First-principles data

| compound | space group | system | experiment | functional | remark | result |
|---|---|---|---|---|---|---|
| iron(II) iodide (FeI2) | - | Ga on the Fe site (Ga_Fe) in a sheet, under +0.5% of biaxial strain in its plane, 25% Ga | - | DFT-PBEsol | not the ground state | spin polarisation in the vicinity of the Fermi level -80.01 %; total magnetic moment per cell 11.51 μB; maximum local spin moment 3.227 μB |
| Zr4GeSb7 | Pm | neutral Sb vacancy (site 7 of 7), 24-atom cell, from the pure elements | - | MACE-MPA-0 (machine-learned potential) | - | E_f 1.04 eV |
| ZrSiC2 | P63mc | (11-20) surface, 6.6 Å film | - | revPBE | - | ionization energy 3.12 eV |
| tetragonal NaSnBi2 | No. 123 | - | - | DFT-PBEsol | doubtful: the cell and its end members may not have kept one structure | ΔH_mix relative to NaSn3 (Pm-3m) and NaBi3 (Pm-3m) -7.667 meV atom⁻¹ |
| Ti2Si3C5 | P3m1 | Ta substituting for Ti (site 2 of 2), 1 in 6 | - | DFT-PBE | - | lattice parameter along the a axis 3.191 angstrom; c-axis length 13.27 angstrom; average of the 4 shortest interatomic distances from the doping site 2.040 angstrom; per-atom volume change ΔV/V0 0.837 % |
| C49 HfSi2 | Cmcm | neutral Si vacancy (next to 6 Hf and 2 Si), 30-atom cell | - | LAK | - | mean density of states in a window of roughly ±0.4 eV centred on EF 0.210 states/eV per atom |
| monoclinic Fe3PtPdNi | No. 6 | - | - | PET-OMat-S (machine-learned potential) | - | volume per atom 13.0 A^3/atom |
| (001) tetragonal Pd4Se surface | No. 114 | 5.6 Å film | - | DFT (r2SCAN) | - | E_vac − EF 4.99 eV |
| Zr4Se4Te3S | - | sheet | - | DFT-PBE | - | ΔEf -1.24 eV per atom |
| Fe3CoPt5Ni3 | P2/m | - | - | DFT-PBE | - | lattice parameter along the a axis 5.321 angstrom; unit-cell parameter b 3.787 angstrom; c-axis length 8.282 angstrom; conventional-cell β 105.9 deg |
| GeSi2 | C2/c | (001) surface, 16.2 Å film, hydrogen-capped | - | DFT (r2SCAN) | - | electron affinity 3.73 eV |
| RuNiSi2 | - | (110)-cut slab, about 8 Å thick, with V for the outermost Ru | - | DFT (LDA) | - | mean density of states in a window of roughly ±0.2 eV centred on EF 0.594 states/eV per atom; spin polarisation in the vicinity of the Fermi level 8.75 %; maximum local spin moment 1.115 μB |
| rock-salt scandium nitride | No. 225 | neutral vacancy on the N sublattice (V_N), 32-atom cell, N-rich | - | MACE-MPA-0 (machine-learned potential) | - | E_f 3.31 eV |
| orthorhombic ordered W0.5Mo0.5Si2 | No. 67 | neutral vacancy on the W sublattice (V_W), 36-atom cell | - | DFT-PBEsol | - | average outward breathing displacement of the defect's nearest neighbours -0.043 angstrom; largest host-atom relaxation distance 0.080 angstrom |
| α-CaAlF5 | C2/c | neutral F vacancy (site 1 of 3), 28-atom cell | - | optB88-vdW | - | computed maximum gap around the Fermi energy 4.920 eV; computed E_LUMO − E_HOMO 0.993 eV |
| TaWMoN3 | P3m1 | neutral N vacancy (next to 3 Ta and 3 W), 24-atom cell, from the pure elements | - | PET-OMat-S (machine-learned potential) | - | E_f 1.93 eV |
| zinc-blende InSb | F-43m | (110) surface, 9.4 Å film | electron affinity = 4.59 eV (single crystal, (110) face, photoelectric threshold minus gap) | PBE+D3(BJ) | - | electron affinity 3.86 eV |
| TaPtS3Te | - | isolated sheet | - | DFT-PBE | doubtful | mean density of states in a window of roughly ±0.4 eV centred on EF 0.439 states/eV per atom |
| (10-10) α-tantalum hemicarbide surface | - | 5.4 Å film | - | optB86b-vdW | doubtful: it includes the strain energy of another functional's geometry | γ_surf 3.87 J/m² |
| InGa3TeSe3 | P3m1 | Cd substituting for In, 1 in 4 | - | hybrid DFT (HSE06) | - | computed E_LUMO − E_HOMO 0.000 eV |
| (11-20) trigonal CdHg2STe2 surface | No. 156 | 6.8 Å film | - | DFT-PBE | - | electron affinity 4.20 eV |
| cubic Sr2OsH6 | No. 225 | - | - | DFT-PBE | - | effective mass of electrons 0.77 mₑ |
| rhombohedral ferrous chloride (FeCl2) | No. 166 | isolated sheet, 1 layer | - | DFT-PBEsol | - | net magnetization 1.33 μB per atom |
| cubic ordered Hf0.5Zr0.5Mo2 | No. 216 | neutral Zr on the Hf site (Zr_Hf), 24-atom cell, from the pure elements | - | MACE-MPA-0 (machine-learned potential) | - | E_f 0.13 eV |
| trigonal ordered MoS1.5Se0.5 | No. 156 | N on the S site (N_S) (site 2 of 3), 1 in 12 | - | PBE+D3(BJ) | - | lattice parameter along the a axis 3.169 angstrom; c-axis length 12.13 angstrom; average of the 3 shortest interatomic distances from the doping site 2.009 angstrom; per-atom volume change ΔV/V0 -1.566 % |
| triclinic ordered ZnSi0.25Ge0.75N2 | No. 1 | - | - | DFT-PBEsol | - | volume per atom 11.1 A^3/atom |
| monoclinic ordered Mg0.5Zn0.125Hg0.375Se0.25Te0.75 | No. 8 | - | - | PBEsol+D3(BJ) | doubtful: it includes the strain energy of another functional's geometry | ΔEf -0.43 eV per atom |
| monoclinic ordered In0.5Ga0.25Al0.25As | No. 8 | - | - | DFT-PBEsol | - | lattice parameter along the a axis 13.75 angstrom; unit-cell parameter b 4.153 angstrom; c-axis length 7.197 angstrom; ρ 5.138 g/cm^3; average nearest-neighbor distance 2.496 angstrom; conventional-cell β 99.94 deg |
| diamond cubic tin | - | - | volume = 34.19 Å³/atom (diffraction) | PET-OMat-S (machine-learned potential) | - | volume per atom 36.8 A^3/atom |
| (100) orthorhombic BAlN2 surface | No. 31 | 12.7 Å film | - | DFT-PBE | - | electron affinity 2.23 eV |
| boron phosphide (BP) | - | isolated sheet | - | DFT-PBEsol | - | electron affinity 4.30 eV |
| cubic ordered Cd0.25Hg0.75Te | No. 215 | - | - | hybrid DFT (HSE06) | - | computed electronic band gap 0.20 eV |